[GAM] Sc6Ge2PS3 (P-1): average DOS within approximately ±0.4 eV of the Fermi level = 0.291 states/eV per atom
[rVV10] AlGaSeS (P-3m1), neutral antisite Ga on the Al sublattice, 32-atom cell, from the pure elements: defect formation enthalpy ΔHf = 0.3 eV
[DFT (PBEsol)] (311) Au surface (Im-3m), 6.4 Å film: surface formation energy = 1.1 J m⁻²; vs expt.: Au (fcc, Fm-3m): mean surface energy 1.4 J/m²
[r2SCAN meta-GGA] TiS3 (titanium sulfide) (P21/m), Co incorporated on the Ti sublattice, 25% Co: total spin magnetic moment of the cell = 1 Bohr magnetons, highest spin moment of any atom = 0.887 Bohr magnetons
[PET-OMat-S (machine-learned potential)] La-Al-Sn compound LaAl2Sn2 (Fmmm): volume = 26 A^3/atom
[r2SCAN meta-GGA] Ti4ZnGe7 (I-4m2), Si substituting for Ge (site 3 of 5), 3.57% Si: a = 3.652 Å, lattice constant c = 28.47 Å, average distance from the impurity site to the 8 nearest atoms = 2.639 Å, volume change per atom = -0.354 %
[r2SCAN meta-GGA] B2 CuPd (Pm-3m), Pb incorporated on the Pd sublattice, 1 in 16: a = 2.998 Å, average distance from the impurity site to the 8 nearest atoms = 2.686 Å, volume change per atom = 1.815 %
[r2SCAN meta-GGA] Ti6MoCu (I4/mmm): a = 4.321 Å, lattice constant c = 13.77 Å
[r2SCAN meta-GGA] U-Ru-Sn compound U2Ru2Sn (P4/mbm), Bi incorporated on the Sn sublattice, 1 in 6: substitution energy = 0.6 eV
[DFT (PBEsol)] CdZn2HgTe4 (cadmium zinc mercury telluride) (I-4): arithmetic mean of the Voigt and Reuss shear moduli = 18.55 GPa, Young's modulus E in the Hill approximation = 49.03 GPa, elastic stiffness c11 = 61.78 GPa, elastic stiffness c12 = 38.45 GPa, elastic stiffness c13 = 37.98 GPa, elastic stiffness c33 = 60.27 GPa
[DFT (PBEsol)] PdCr2Te4 (palladium chromium telluride) (I41/amd): a = 7.852 Å, lattice constant c = 11.05 Å
[r²SCAN+rVV10] CrNbTaBa3O9 (P3m1): average DOS within approximately ±0.4 eV of the Fermi level = 0.136 states/eV per atom, spin polarization around the Fermi energy = -87.28 %, highest spin moment of any atom = 2.358 Bohr magnetons
[r2SCAN meta-GGA] Fe-Co-Al compound FeCo4Al5 (P4/mmm), (110) surface, 8.0 Å film: calculated E_gap = 0.0 eV
[r2SCAN meta-GGA] Ca-Sn-Bi compound Ca2SnBi4 (I4/mmm): a = 6.854 Å, lattice constant c = 9.603 Å
[MACE-MPA-0 (machine-learned potential)] CsRbIn2Br4 (C2) (remark: doubtful: it relaxed to a cell whose proportions differ from the given one's by over 8%): isotropic aggregate VS = 1.003 km/s, Debye temperature from elastic constants = 94.19 K
[r²SCAN+SOC] Pb4CdTe5 (lead cadmium telluride) (C2/m), (100) surface, 11.6 Å film (remark: doubtful: it includes the strain energy of another functional's geometry): surface formation energy = 0.3 J m⁻²
[r2SCAN meta-GGA] Fe2Co2PtNi3 (Pmm2), neutral Ni-on-Co antisite (next to 2 Co, 4 Fe, 4 Ni and 2 Pt), 32-atom cell: average outward relaxation of the first-neighbor shell around the defect = -0.003 Å, maximum atomic displacement in the host lattice = 0.028 Å
[DFT (PBEsol)] TiVNi2Ge4 (I4/mmm): formation enthalpy = -0.3 eV atom⁻¹
[r²SCAN+rVV10] avogadrite (KBF4), (001) surface, 10.5 Å film: electron affinity χ = 0.6 eV
[HSE06 hybrid DFT] Sc2Ti2Sn2O (scandium titanium tin oxide) (I4/mmm), Cl incorporated on the O sublattice, 1 in 5 (remark: doubtful: the cells may differ in a second way, such as a distortion that only some of them made, so their differences needn't come from the stated change): average DOS within approximately ±0.4 eV of the Fermi level = 0.525 states/eV per atom
[HSE06 hybrid DFT] (001) BaTeSe2 surface (C2/c), 10.8 Å film: calculated E_gap = 1.3 eV
[r²SCAN+SOC] Ca6Ag16N (calcium silver nitride) (Im-3m): average DOS within approximately ±0.4 eV of the Fermi level = 0.355 states/eV per atom
[HSE06+D3(BJ)] GeAs2 (Pbam): calculated E_gap = 1.2 eV; vs expt.: band gap 1.06 eV
[r2SCAN meta-GGA] (001) A15 Mo surface, 5.6 Å film: mean nearest-neighbour distance = 2.504 Å, separation of the film's two opposite outermost atomic planes = 4.772 Å, shortest interatomic distance = 2.386 Å
[optB88-vdW] BaAu2SnSb (I-4m2), neutral Sb-on-Sn antisite, 25-atom cell: average DOS within approximately ±0.4 eV of the Fermi level = 0.402 states/eV per atom
[HSE06 hybrid DFT] Ba-Au compound Ba3Au (R-3m), (11-20) surface, 11.5 Å film: average DOS within approximately ±0.2 eV of the Fermi level = 1.002 states/eV per atom
[PBEsol+DMFT] MnFe3B4 (manganese iron boride) (Pmm2), Cu incorporated on the Fe sublattice (site 3 of 3), 1 in 12: maximum PM-phase persistent d-shell moment = 0.889 Bohr magnetons, largest instantaneous d-shell moment m_inst = 2.065 Bohr magnetons
[r2SCAN meta-GGA] SnZn2HgS4 (tin zinc mercury sulfide) (P-42m) (remark: doubtful: the cell and its end members may not have kept one structure): excess enthalpy over a mechanical mixture of P-43m SnHg3S4 and P-43m SnZn3S4 = -8.015 meV per atom
[r²SCAN+SOC] Sc-Ag-Zn-Al compound ScAgZnAl (F-43m), (110) surface, 6.8 Å film: surface formation energy = 1.3 J m⁻²
[DFT-LDA] (110) chalcopyrite SnMgSb2 surface, 4.6 Å film: E_vac − E_VBM = 5.2 eV
[r2SCAN meta-GGA] LaIrGeN (P4/nmm), (100) surface, 12.1 Å film: mean nearest-neighbour distance = 2.145 Å, separation of the film's two opposite outermost atomic planes = 10.69 Å, shortest interatomic distance = 1.899 Å
[PET-OMat-S (machine-learned potential)] NbTi5C6 (niobium titanium carbide) (C2/m): bulk modulus B0 = 254 GPa